DFT results

TASK run on orthorhombic GeO2 (Ima2), neutral interstitial Cu, 36-atom supercell finished: calculated widest gap near the Fermi level = 1.762 eV, calculated gap between filled and empty levels = 0.000 eV [measured: undoped GeO2 (rutile, P42/mnm): band gap 4.68 eV (10 K, optical absorption)]
r2SCAN run on tetragonal ordered Ga0.8Al0.2Sb (I-4m2) finished: calculated widest gap near the Fermi level = 0.632 eV, calculated gap between filled and empty levels = 0.632 eV [measured: Ga0.8Al0.2Sb (alloy, F-43m): band gap 0.94 eV (300 K, cast ingot, p-type 8.6e17 to 2.8e18 cm-3, optical)]
GW (G₀W₀@r2SCAN) run on CaF2 (Pnma), Ba substituting for Ca, 6.25% Ba finished: calculated widest gap near the Fermi level = 10.94 eV, calculated gap between filled and empty levels = 10.94 eV [measured: undoped CaF2 (Fm-3m): band gap 12.0 eV]
LC-ωPBE run on rhombohedral ordered In0.2Al0.8As0.2Sb0.8 (R3m) finished: calculated widest gap near the Fermi level = 4.976 eV, calculated gap between filled and empty levels = 4.976 eV
RS-DDH run on trigonal ordered In0.625Ga0.375Se (P3m1), Al at the In position (site 5 of 5), 1 out of 15 finished: calculated widest gap near the Fermi level = 1.311 eV, calculated gap between filled and empty levels = 1.311 eV
HISS run on monoclinic VPO4F (C2/c), neutral vacancy on the vanadium sublattice, 28-atom supercell (remark: doubtful) finished: calculated widest gap near the Fermi level = 1.211 eV
HSEsol run on orthorhombic ordered In0.4Al0.6P0.2Sb0.8 (Imm2) finished: calculated widest gap near the Fermi level = 0.901 eV, calculated gap between filled and empty levels = 0.901 eV
HSE06 run on rhombohedral ordered CdS0.5Se0.5 (R3m), neutral interstitial O, 48-atom supercell finished: calculated widest gap near the Fermi level = 1.512 eV, calculated gap between filled and empty levels = 1.512 eV
HSE06 run on rhombohedral ZnO (R3m), N at the O position (site 3 of 4), 6.25% N doping finished: calculated widest gap near the Fermi level = 1.895 eV, calculated gap between filled and empty levels = 0.000 eV [measured: undoped ZnO (P63mc): band gap 3.37 eV (300 K)]
HSE06 run on orthorhombic ordered Ga0.125Al0.875N (Fmm2) finished: calculated widest gap near the Fermi level = 4.346 eV, calculated gap between filled and empty levels = 4.346 eV
HSE06 run on rhombohedral ordered Sr0.5Ca0.5S0.5Se0.5 (R3m), neutral vacancy on the Se sublattice, 28-atom supercell finished: calculated widest gap near the Fermi level = 2.310 eV, calculated gap between filled and empty levels = 0.710 eV
LDA+U run on delafossite CuGaO2 (R-3m) finished: calculated widest gap near the Fermi level = 1.255 eV, calculated gap between filled and empty levels = 1.255 eV [measured: band gap 2.55 eV (powder, optical absorption)]